First-principles data

formula  symmetry  case  functional  remark  result  observed
MnZnPd$_2$  #47  (110) surface plane, 9.0 Å thick layer  RPBE  -  net spin moment 1.11 μB per atom  -
AlTaCSi  R3m  (11-20) surface, 4.6 Å film  DFT (PBE)  -  mean distance to the closest neighbouring atom 2.179 Å; distance between the top and bottom atomic planes of the slab 3.195 Å; minimum distance between any two atoms 2.028 Å  -
sodium bismuth tetrafluoride  R-3m, no. 166  (11-20) face, 4.0-Å-thick slab  DFT-LDA  -  electron affinity (EA) 2.46 eV  -
orthorhombic BaSi$_2$  -  neutral Si interstitial ($\mathrm{Si_{i}}$), supercell of 24 atoms, under barium-rich conditions  LAK  doubtful: it includes the strain energy of another functional's geometry  ΔE$_f$ 3.08 eV  -
ordered In$_{0.8}$Ga$_{0.2}$As$_{0.4}$Sb$_{0.6}$  #160  (11$\bar{2}$0) surface plane, 6.8 Å thick layer  revPBE+D3(BJ)  -  electron affinity (EA) 4.25 eV  -
PdZnAl4  R-3m  -  DFT (PBEsol)  -  E$_f$ -0.31 eV atom⁻¹  -
Ni$_2$CuSn  #40  -  DFT (PBE)  -  D(E) averaged from about 0.2 eV below to about 0.2 eV above E$_F$ 0.579 states/eV per atom  -
In2GaAlP4  Cm  (010) surface, 6.0 Å film  DFT (PBE)  -  calculated direct gap E$_g$,dir 1.147 eV  -
TiSiC$_2$  #156  Sb replacing Si ($\mathrm{Sb_{Si}}$) (site 4 of 4), 1/12 substitution  vdW-DF-C09  -  calculated largest gap near E$_F$ 0.784 eV; calculated E$_{gap}$ (HOMO-LUMO) 0.000 eV  -
TiGeSi  #15  (001) surface plane, 8.6 Å thick layer  revPBE  -  D(E) averaged from about 0.2 eV below to about 0.2 eV above E$_F$ 0.802 states/eV per atom  -
TaMoN$_2$  #164  -  WC  -  D(E) averaged from about 0.2 eV below to about 0.2 eV above E$_F$ 0.396 states/eV per atom; ⟨v$_F$⟩ 6.138 10⁵ m/s  -
ordered HfS$_{0.5}$SeTe$_{0.5}$  #6  2D slab, number of layers: 2  PBE+D3(BJ)  -  work function φ 4.88 eV  -
CdSiAs$_2$  -  film, in (11$\bar{2}$0) orientation,, slab thickness of about 8 Å, surface indexed in the ordered cell  DFT (PBE)  -  calculated direct gap E$_g$,dir 0.524 eV  -
AgNO2  Imm2  -  r²SCAN+D3(BJ)  -  unit-cell edge length a 3.191 Å; unit-cell edge length b 6.324 Å; lattice parameter c 5.124 Å; crystal density 4.943 g/cm3; mean distance to the closest neighbouring atom 1.509 Å; average layer-to-layer distance 3.162 Å  a = 3.528, b = 6.172, c = 5.181 Å (diffraction, on the paper's own axes), density = 4.45 g/cm³ (293 K)
Ga$_6$AsSb$_5$  #25  -  LAK  -  calculated largest gap near E$_F$ 0.543 eV; calculated E$_{gap}$ (HOMO-LUMO) 0.543 eV  -
Ge4STe2Se  Pm  -  HSE06@PBE  -  calculated energy gap 1.16 eV  -
3R-MoSe$_2$  #160  2D slab, number of layers: 4  LDA+SOC  doubtful  electron affinity (EA) 4.27 eV  -
B2 PdAl  Pm-3m  (110) surface, 6.5 Å film  PET-OMat-S (machine-learned potential)  -  surface formation energy 1.08 J/m^2  -
C  #166  2D slab, number of layers: 3  rev-vdW-DF2  doubtful  work function φ 4.46 eV  C (P63/mmc): work function = 4.8 eV (film, 7 layers, Kelvin probe force microscopy in ultra-high vacuum)
NaCl-type CaSe  -  -  DFT (PBEsol)  -  unit-cell edge length a 5.876 Å; crystal density 3.897 g/cm3; mean distance to the closest neighbouring atom 2.938 Å; mean Se–neighbor distance (6 nearest neighbors) 2.938 Å  a = 5.91 Å (host lattice for dilute Eu2+ doping), density = 3.8 g/cm³ (cubic, 298 K)
ordered PtGe$_{0.5}$Si$_{0.5}$  #31  (100) surface plane, 3.7 Å thick layer  DFT (PBE)  -  D(E) averaged from about 0.2 eV below to about 0.2 eV above E$_F$ 0.488 states/eV per atom  -
ordered CdSe$_{0.6}$Te$_{0.4}$  #44  (100) surface plane, 6.8 Å thick layer  DFT (PBE)  -  valence band maximum below the vacuum level 5.50 eV  -
CuS$_2$  #205  -  DFT (PBEsol)  -  D(E) averaged from about 0.4 eV below to about 0.4 eV above E$_F$ 0.509 states/eV per atom  -
Hf$_2$CO  #166  neutral C interstitial ($\mathrm{C_{i}}$), 28-atom supercell, referenced to the pure elements  DFT (PBE)  doubtful: it includes the strain energy of another functional's geometry  ΔE$_f$ 0.42 eV  -